Simulation summary

crystal & space group & case & theory & remark & result & expt. \\
\hline
hexagonal Co$_{4}$NbTa & P-6m2 & - & HSE06 hybrid DFT & doubtful: it includes the strain energy of another functional's geometry & E$_{f}$ -0.08 eV/atom & - \\
AlLiSe2 & Aem2 & - & DFT (PBEsol) & - & photon energy at which the absorption coefficient reaches 10 μm⁻¹ 3.436 eV; reflectance R at λ = 589 nm 20.37 %; refractive index at 589 nm 2.645; extinction coefficient at 589 nm 0.015; refractive index at 193 nm 2.204; extinction coefficient at 193 nm 1.938 & - \\
TaW3Cu2 & Cmmm & +3% uniaxial strain along [010] & DFT (PBEsol) & - & density of electronic states g(E) within roughly 0.2 eV on either side of the Fermi level 0.694 states/eV per atom; E$_{strain}$ 10.61 meV atom⁻¹; σ$_{uniaxial}$ (tensile > 0) 7.879 GPa & - \\
rhombohedral Zn$_{3}$Cd$_{2}$S$_{2}$Te$_{3}$ & R3m & biaxially strained by +2% in the (0001) plane, cell otherwise fixed & HSE06 hybrid DFT & - & calculated energy gap 1.04 eV & - \\
tetragonal Mg$_{3}$CdSe$_{4}$ & I-42m & - & WC & doubtful: it includes the strain energy of another functional's geometry & E$_{f}$ -1.06 eV/atom & - \\
triclinic C$_{32}$H$_{22}$CuN$_{8}$O$_{4}$S$_{4}$ & P1 & - & B1WC & - & highest spin moment of any atom 0.393 μB & - \\
trigonal MnLiRb$_{2}$H$_{6}$ & P-3m1 & - & DFT (PBEsol) & - & E$_{f}$ -0.22 eV/atom & - \\
tetragonal AlRu$_{2}$Nb & P4/mmm & P4/mmm configuration, 33% heteroatomic pairs & PET-OMat-S (machine-learned potential) & - & average volume per atom 14.9 A^3/atom & AlRu2Nb (Fm-3m): volume 14.43 Å³/atom (diffraction) \\
tetragonal Bi$_{3}$Ba$_{6}$Se$_{2}$ & I4/mmm & - & MACE-MPA-0 (machine-learned potential) & - & minimum optical phonon frequency ω$_{min}$ at the Γ point (imaginary modes negative) -30.71 cm-1 & - \\
Mg2AlBiO6 & R3 & - & MACE-MPA-0 (machine-learned potential) & - & minimum optical phonon frequency ω$_{min}$ at the Γ point (imaginary modes negative) 180.8 cm-1 & - \\
Ta7Mo & R-3m & +2.4% uniaxial strain along [1-100] & PET-OMat-S (machine-learned potential) & - & average volume per atom 18.0 A^3/atom & - \\
hexagonal Tb$_{2}$O$_{3}$ & - & under biaxial strain of +1% in the (0001) plane & r2SCAN meta-GGA & - & magnetic moment 2.40 μ_B/atom & - \\
cubic WCaBa$_{2}$O$_{6}$ & - & - & DFT-LDA & - & calculated min. direct gap 2.806 eV & WCaBa2O6 (I4/m): optical gap 3.6 eV (at room temperature, from the onset of optical absorption) \\
cubic IrGe & F-43m & - & WC & - & calculated energy gap 0.00 eV & IrGe (Pnma): band gap 0 eV (a metal, no gap) \\
triclinic C$_{14}$H$_{12}$Cl$_{6}$Si$_{2}$ & P-1 & biaxially strained by +1.5% in the (001) plane, cell otherwise fixed & DFT-LDA & - & calculated min. direct gap 4.139 eV & - \\
CrPt3 & I4/mmm & spins alternating (001) planes & MVS & - & magnetic moment 0.00 μ_B/atom & CrPt3 (Pm-3m): net moment 0.63 μB/atom (from the magnetisation, on an annealed alloy) \\
monoclinic Sn$_{3}$Ge$_{7}$Si$_{2}$ & Cm & under biaxial strain of -1% in the (010) plane & GFN1-xTB (tight binding) & - & average volume per atom 25.4 A^3/atom & - \\
rhombohedral Cr$_{3}$S$_{4}$ & R-3 & - & DFT-LDA & - & density of electronic states g(E) within roughly 0.4 eV on either side of the Fermi level 0.697 states/eV per atom & - \\
hexagonal Mo$_{2}$NbZrS$_{8}$ & P-6m2 & - & GFN1-xTB (tight binding) & doubtful: it relaxed to a cell whose proportions differ from the given one's by over 8% & average volume per atom 18.4 A^3/atom & - \\
BaPdAs & P-6m2 & - & RPA@r2SCAN & - & E$_{f}$ -1.02 eV/atom & - \\
tetragonal Hg$_{4}$SSe$_{2}$Te & I-42m & - & Stillinger-Weber (force field) & - & bulk modulus 53 GPa & - \\
orthorhombic CoMoWTi & Imm2 & - & RPA@PBEsol & doubtful: it includes the strain energy of another functional's geometry & E$_{f}$ 0.04 eV/atom & - \\
trigonal GeAs$_{4}$STe$_{6}$ & P-3m1 & under biaxial strain of +1.5% in the (0001) plane & SCAN+rVV10 & - & average volume per atom 26.7 A^3/atom & - \\
CdHg3S4 & P-43m & - & TM & - & E$_{f}$ -0.23 eV/atom & - \\